First-principles data

Crystal	Space group	System	Functional	Remark	Result	measured
MgCl₂	-	two-dimensional crystal	AM05	without LO-TO splitting	highest Γ-point phonon frequency 402 cm⁻¹	-
Co15Al4	P4/mmm	-2% biaxial strain in the (001) plane	SevenNet-l3i5 (machine-learned potential)	-	strain-induced change in total energy 3.761 meV per atom; average in-plane stress (tensile positive) -2.778 GPa	-
In₃GaAsSb₃	Cm, No. 8	+1.5% [100] uniaxial strain	GGA-PBEsol	-	cell parameter a 14.96 angstrom; unit-cell edge length b 4.455 angstrom; unit-cell edge length c 7.719 angstrom; calculated density 5.606 g/cm³; average distance from each atom to its closest neighbor 2.657 angstrom; minimum distance from In to its nearest neighbors 2.658 angstrom	-
Sr₂HfPbO₆	Pmm2, No. 25	-	GGA-PBEsol	doubtful	directionally averaged hole effective mass (harmonic mean) 1.287 m_e	-
Na₂GeO₂	P2₁2₁2₁, No. 19	-	SevenNet-l3i5+D3(BJ) (machine-learned potential)	without LO-TO splitting	highest Γ-point phonon frequency 675 cm⁻¹	-
PtPd3SiGe3	Pm	+1% biaxial strain in the (001) plane	GGA-PBE	-	volume per atom 16.4 Å³/atom	-
Ag5In4Sn	Cm	+2% biaxial strain in the (010) plane	r²SCAN	-	near-Fermi-level density of states (DOS, window half-width ≈ 0.2 eV) 0.316 states/eV per atom; average in-plane stress (tensile positive) 1.803 GPa	-
Al₂AsP	R3m, No. 160	-	PET-OMat-S (machine-learned potential)	-	E_rel (reference: P3m1 ordering, 17% unlike pairs) -0.176 meV per atom	-
AgCu₅Cl₆	P3m1, No. 156	-	DFT-LDA	-	conduction-band effective mass 0.20 m_e	-
Zr₂N₂ClBr	Pmm2, No. 25	+1.6% biaxial strain parallel to (001), zero out-of-plane strain	PBE+D3(BJ)	-	ε(0) 19.4	-
NbTi₃Si₄	Pm, No. 6	-	GGA-PBEsol	-	volume per atom 14.6 Å³/atom	-
Pb₄SSe₂Te	Pm, No. 6	-	optB88-vdW	-	conduction-band effective mass 0.29 m_e	-
K2NiF4-type Sr₂ZrO₄	-	at p = 8 GPa	GGA-PBEsol	-	cell parameter a 4.030 angstrom; unit-cell edge length c 12.42 angstrom; calculated density 5.441 g/cm³; average distance from each atom to its closest neighbor 2.118 angstrom; minimum distance from O to its nearest neighbors 2.015 angstrom; longest O bond length in the first coordination shell 2.313 angstrom	-
CuMnSb	I4̄m2, No. 119	-	BLYP	-	magnetic moment per atom 0.00 μ_B/atom	-
Na2TaNbO6	R3	+1% biaxial strain in the (0001) plane	CHGNet 0.3.0 (machine-learned potential)	-	strain-induced change in total energy 1.394 meV per atom; average in-plane stress (tensile positive) 1.807 GPa	-
PtNiO₂	R3̄m, No. 166	-	WC	not the ground state; doubtful	average Fermi velocity 3.722 10⁵ m/s	-
In₈Se₅S₃	P3m1, No. 156	-	PET-OMat-S+D3(BJ) (machine-learned potential)	-	formation energy per atom -0.53 eV atom⁻¹	-
Ta₂NbSi₆	C222, No. 21	ε_biax = +2% in the (001) plane	PET-OMat-S (machine-learned potential)	-	volume per atom 15.2 Å³/atom	-
Zn₄HgS₅	I4̄m2, No. 119	-	DFT-LDA	-	elastic constant C13 71.48 GPa; elastic constant C33 110.9 GPa; elastic constant C44 35.56 GPa; VRH Poisson's ratio 0.349; polycrystalline longitudinal sound velocity 4.811 km s⁻¹; polycrystalline shear wave velocity 2.317 km s⁻¹	-
Ga₂BP₃	P3m1, No. 156	-	LDA+SOC	-	directionally averaged hole effective mass (harmonic mean) 0.239 m_e	-
AgAuAl	R3m, No. 160	at the lattice parameters of AgCuAl	r²SCAN	-	near-Fermi-level density of states (DOS, window half-width ≈ 0.2 eV) 0.249 states/eV per atom; average Fermi velocity 10.19 10⁵ m/s	-
t-Se	-	ε_biax = -3.6% in the (0001) plane	LDA (VWN)	doubtful: the gap is so narrow that the bands may be crossed or inverted	computed direct band gap 0.062 eV	unstrained Se (P3221): smallest direct gap = 1.95 eV (at an unstated temperature)
LaTaO₂S₂	R3̄m, No. 166	-	SevenNet-l3i5 (machine-learned potential)	-	bulk modulus B0 129 GPa	-
Cd₂Zn	I4/mmm, No. 139	-	GGA-PBE	-	calculated density 7.959 g/cm³; average distance from each atom to its closest neighbor 2.969 angstrom; cell parameter a 3.067 angstrom; unit-cell edge length c 12.87 angstrom; average nearest-neighbor distance at the 12-coordinate Cd site 3.086 angstrom	-
In₃Ga₃WO₁₂	R3, No. 146	-	optB86b-vdW	-	formation energy per atom -1.93 eV atom⁻¹	-
MnZn₂Te₃	Cm, No. 8	-	GGA-PBE	-	volume per atom 30.0 Å³/atom	-
Al2NP	P3m1	-	r²SCAN	-	lowest zone-center optical phonon frequency (negative if imaginary) 158.1 cm⁻¹	-
La₄AgHgCu₂Sb₈	I4̄2m, No. 121	-3% [001] uniaxial strain	GGA-PBE	-	volume per atom 26.0 Å³/atom	-
Al₃V₃N₈	Pm, No. 6	-	GGA-PBEsol	-	directionally averaged hole effective mass (harmonic mean) 2.655 m_e	-
NiAgAl₂	R3m, No. 160	ε_biax = -3% in the (0001) plane	GGA-PBEsol	doubtful	strain-induced change in total energy 19.98 meV per atom	-
B4 MgO	-	ε_biax = +3% in the (112̄0) plane	MACE-MPA-0 (machine-learned potential)	-	volume per atom 12.6 Å³/atom	unstrained MgO (Fm-3m): volume = 9.35 Å³/atom (300 K, diffraction)
Pb2CoZnS4	P4/mmm	-	BLYP	-	magnetic moment per atom 0.20 μ_B/atom	-